rVV10 gives 1T-chromium diselenide (uniaxial [11-20] strain of +3%) a mean strain normal to the load axis of -0.884 %.

PBE gives monoclinic GeSi2N4 [Pm, monoclinic] ((100) biaxial strain, ε = +1.5%) an a of 7.754 Å, a unit cell dimension b of 3.032 Å, a cell parameter along the c axis of 7.937 Å, a ρ of 3.812 g/cm^3, an avg. NN distance rNN of 1.767 Å and a distance from germanium to the closest atom in its first coordination shell of 1.830 Å.

LDA predicts that B2 AuMn [Pm-3m, cubic] (remark: not the ground state) has a density of states N(E) averaged over approximately EF ± 0.2 eV of 0.715 states/eV per atom, a mean Fermi velocity ⟨vF⟩ of 5.442 10⁵ m/s, a spin polarization near EF of -53.13 % and a highest spin magnetic moment among all atomic sites of 3.826 μ_B. When AuMn (body-centred tetragonal, c/a < 1, P4/mmm) is measured, the ordered moment is 4.2 μB (for Mn).

PBEsol predicts that hexagonal Ag4CuAl5 [P-6m2, hexagonal] (uniaxial [0001] strain of -2.25%) has an a of 2.922 Å, a cell parameter along the c axis of 21.04 Å, a ρ of 6.725 g/cm^3, an avg. NN distance rNN of 2.675 Å, a distance from copper to the closest atom in its first coordination shell of 2.525 Å and a maximum first-shell bond length around copper of 2.525 Å.

PET-OMAD-S (machine-learned potential) gives α-quartz silicon(IV) oxide (under biaxial strain of +2% in the (0001) plane, other dimensions fixed) (remark: without LO-TO splitting) a maximum zone-center phonon frequency (no LO-TO splitting) of 1129 cm-1. Measurements on unstrained SiO2 (P3221) find a highest zone-centre phonon of 1157 cm⁻¹ (1.5 K, infrared reflectivity fit).

PET-MAD-S 1.6 (machine-learned potential) gives orthorhombic Ta3Al5 [Pmmm, orthorhombic] (remark: without LO-TO splitting) a maximum zone-center phonon frequency (no LO-TO splitting) of 364 cm-1.

vdW-DF-C09 gives monoclinic Fe4CoNi [Pm, monoclinic] a magnetization M of 2.05 Bohr magnetons per atom.

PBE predicts that rutile tin(IV) oxide [P42/mnm, tetragonal] (uniaxial [001] strain of -1.5%) has a theoretical minimum direct band gap of 1.065 eV. Measurements on unstrained SnO2 (P42/mnm) find an optical gap of 3.63 eV (powder, diffuse reflectance).

rev-vdW-DF2 gives Cs4RbF5 [C2/m] a theoretical minimum direct band gap of 5.352 eV.

RPBE predicts that fcc aluminium has an elastic stiffness coefficient c44 of 34.12 GPa, a VRH Poisson's ratio of 0.323, a speed of sound (longitudinal, polycrystalline) of 6.633 km s⁻¹, a S-wave velocity of the polycrystalline material of 3.389 km s⁻¹ and a Debye temperature from elastic wave velocities of 441.2 K. When it is measured, the C44 is 28.5 GPa (single crystal, 293 K, ultrasonic), the Poisson's ratio is 0.345 (293 K, isotropic aggregate), the longitudinal speed of sound is 6374 m/s (293 K), the transverse speed of sound is 3.1 km/s (torsion wave in bar) and the Debye temperature is 394 K (fcc, mean value).

HSE06@PBE gives trigonal Sn3S2Se4 [P3m1, trigonal] (under uniaxial strain of +1.5% in the [1-100] direction, other dimensions fixed) a theoretical minimum direct band gap of 1.657 eV.

MACE-MPA-0 (machine-learned potential) predicts that tetragonal HfWO5 [I4mm, tetragonal] (at a pressure of 4.5 GPa) has a V/N of 19.2 Å3/atom.

r²SCAN gives Zn3SSe2 [Cmc21] (-1.5% biaxial strain in the (100) plane) a mh* (harmonic average over directions) of 0.421 m_0, a strain energy of 4.140 meV per atom and a mean in-plane stress σ∥ (positive = tensile) of -1.903 GPa.

PBE+U predicts that LaCrO3 [Pnma] (spins alternating (001) planes) has a highest spin magnetic moment among all atomic sites of 2.735 μ_B. Experiment gives LaCrO3 (Pnma) an ordered moment of 2.8 μB (for Cr, give or take 0.2).

PBE gives an isolated sheet of HfNbSe4 a work function of 4.98 eV.

r2SCAN+D3(BJ) predicts that hexagonal InGaSe2 [P-6m2, hexagonal] ((0001) biaxial strain, ε = +1.6%) has a V/N of 27.6 Å3/atom.